DFT results

crystal	symmetry	case	theory	remark	result	experiment
BaIr3B2	P6/mmm, no. 191	-	GGA-PBEsol	-	formation energy -0.39 eV per atom	-
TaRuAgNi	Pmmm	-	SCAN	doubtful: it includes the strain energy of another functional's geometry	formation energy -0.01 eV per atom	-
Y2VAu3	R-3m, no. 166	-	GGA-PBEsol	-	transverse speed of sound in a polycrystal 1.797 km/s; elastic Debye temperature 221.8 K	-
Co2AgAl	P3m1, no. 156	-	r²SCAN	-	lowest optical phonon at the zone centre (negative if imaginary) 70.88 cm⁻¹	-
Zr2CoRh	P4/mmm, no. 123	-	HSE	-	bulk modulus 150 GPa	-
PdAg3	Pm-3m, no. 221	-	r2SCAN+SOC	-	mean Fermi velocity 9.718 10⁵ m/s	-
InCu3O2	R-3m	-	r²SCAN	-	bulk modulus 56 GPa	-
R-Nb2O5	C2/m	-2% uniaxial strain along [001]	r²SCAN	-	volume 13.8 Å³ per atom	unstrained Nb2O5 (C2/m): volume = 14.64 Å³/atom (diffraction)
MnRh2Al3	P4/mmm, no. 123	biaxially strained by +3% in the (110) plane	GGA-PBEsol	-	lowest optical phonon at the zone centre (negative if imaginary) 103.3 cm⁻¹	-
Al3P2Sb	P-4m2	-	HSE	-	computed band gap 1.23 eV	-
Ni7Ge	Fm-3m, no. 225	-	HSE12	-	computed band gap 0.00 eV	-
AuAgF6	R-3, no. 148	-	WC	doubtful: it relaxed to a cell whose proportions differ from the given one's by over 8%; without LO-TO splitting	highest zone-center phonon frequency 554 cm⁻¹	-
BeZn5S4Te2	P3m1, no. 156	-	GGA-PBEsol	-	lowest optical phonon at the zone centre (negative if imaginary) 34.68 cm⁻¹; mean lattice thermal conductivity at 300 K 14.60 W/(m K); lattice thermal conductivity across the c axis at 300 K 17.20 W/(m K); mean lattice thermal conductivity at 300 K with a single isotope of each element 15.48 W/(m K)	-
TiZn2Al	P4/mmm, no. 123	-	r2SCAN+SOC	-	volume 14.7 Å³ per atom	-
ordered Mg0.5Cd0.5S	P-4m2, no. 115	-3.6% (001) biaxial strain, out-of-plane dimension fixed	GGA-PBEsol	-	energy relative to the unstrained cell 26.65 meV/atom; mean in-plane stress, positive in tension -5.336 GPa	-
NbCo2Ga	I4/mmm, no. 139	-	r²SCAN	-	density of states within about 0.4 eV of the Fermi level 0.258 states/eV per atom; spin polarisation near the Fermi level 74.86 %; highest zone-centre vibration of the computed cell 257.0 cm⁻¹; largest spin moment on one atom 1.169 μB	-